AM05 run on YRhSb in F-43m, (110) surface, 9.1 Å film finished: electronic DOS in a window of about ±0.2 eV centered on the Fermi energy = 0.741 states/eV per atom
DFT-HSE06 run on MgRu2Sn2 in P4/mbm, (100) surface, 3.7 Å film finished: calculated Eg = 0.0 eV
DFT-HSE06 run on Fe2PtAu in P4/mmm, No. 123 (remark: doubtful: it includes the strain energy of another functional's geometry) finished: ΔHf = -0.3 eV/atom
DFT-r2SCAN run on Y3Sc2InN6 in P4mm, No. 99, neutral Y-on-In antisite, 48-atom cell, μi = μi(pure element) finished: defect formation energy = -4.1 eV
DFT-HSE06 run on ZrTaC(110) in C2/m, No. 12, 12.1 Å thick layer finished: calculated Eg = 0.0 eV
DFT-PBEsol run on Y2IrNi in Fm-3m, (110) surface, 4.8 Å film finished: surface energy = 1.2 J/m^2
DFT-PBEsol run on Nb2Rh2InSb(110) in I-42d, No. 122, 8.7 Å thick layer finished: surface energy = 2.1 J/m^2
DD-RSH-CAM run on Hg3Te2Cl2 in I213, No. 199 finished: calculated widest band gap in the vicinity of the Fermi level = 3.397 eV, calculated E_LUMO − E_HOMO = 3.397 eV [expt.: band gap = 2.63 eV (295 K, absorption edge)]